1. ordered Sc0.5Al0.5N (P3m1, no. 156): PBEsol average volume per atom 12.2 Å³/atom
2. CuAg4Al (Pm, no. 6): EAM (force field) average volume per atom 16.2 Å³/atom
3. CoFe (Imma, no. 74): MEAM (force field) average volume per atom 11.6 Å³/atom; vs experiment: CoFe (Pm-3m): volume = 11.66 Å³/atom (diffraction)
4. ordered Mg0.75Zn0.25O (Pm-3m, no. 221): MACE-MPA-0 (machine-learned potential) average volume per atom 9.8 Å³/atom
5. Au4Ag (Immm, no. 71): PBE average volume per atom 17.9 Å³/atom
6. ordered Au2PbAs0.5PSb0.5 (Cm, no. 8): PET-MAD-S 1.6 (machine-learned potential) average volume per atom 24.5 Å³/atom
7. Ti3TaSi4 (Pmmm): PET-OMAD-S (machine-learned potential) average volume per atom 14.6 Å³/atom
8. PtCoCu2Al4 (Pmm2, no. 25): MACE-MPA-0 (machine-learned potential) (remark: doubtful: it relaxed to a cell whose proportions differ from the given one's by over 8%) average volume per atom 13.1 Å³/atom
9. Fe3Ni (Fm-3m): EAM (force field) average volume per atom 11.0 Å³/atom
10. cubic scandium(III) nitride: LDA average volume per atom 10.9 Å³/atom; vs experiment: volume = 11.46 Å³/atom (diffraction)
11. rock-salt PbTe (Fm-3m): rev-vdW-DF2 average volume per atom 36.0 Å³/atom; vs experiment: volume = 33.73 Å³/atom (diffraction)
12. CdHgTe2 (P-4m2): Stillinger-Weber (force field) average volume per atom 33.8 Å³/atom
13. thallium tetrafluoroaluminate (P4/mmm, no. 123): PBEsol average volume per atom 14.0 Å³/atom; vs experiment: volume = 13.87 Å³/atom (diffraction)
14. Sc5InN6 (C2/m, no. 12): PET-OMAD-S (machine-learned potential) average volume per atom 11.4 Å³/atom
15. CsGeBrCl2 (Cm, no. 8): LDA (remark: doubtful) average volume per atom 28.9 Å³/atom
16. PbMnCl2I2 (P2/m, no. 10): MACE-MPA-0+D3(BJ) (machine-learned potential) average volume per atom 32.3 Å³/atom
17. Rb2CaH4 (I4/mmm, no. 139): PBEsol average volume per atom 20.5 Å³/atom; vs experiment: volume = 21.43 Å³/atom (diffraction)
18. ordered LiBa0.5Ca0.5H3 (Fm-3m, no. 225): PBEsol average volume per atom 10.8 Å³/atom
19. Ni4GeSi3 (Pm): PBE average volume per atom 12.6 Å³/atom
20. ordered Sc0.5In0.25Ga0.25N (P4/mmm, no. 123): MACE-MPA-0 (machine-learned potential) average volume per atom 11.6 Å³/atom
21. In3W (Fm-3m): PBE average volume per atom 21.7 Å³/atom
22. vanadium oxymonochloride (Pmmn, no. 59): PBE+D3(BJ) average volume per atom 16.1 Å³/atom; vs experiment: volume = 16.44 Å³/atom (diffraction)
23. ordered Sc0.6In0.4N (C2/m, no. 12): PBE average volume per atom 12.1 Å³/atom
24. ordered Sn0.5Ge0.25Si0.25 (Cm, no. 8): SevenNet-l3i5 (machine-learned potential) average volume per atom 28.1 Å³/atom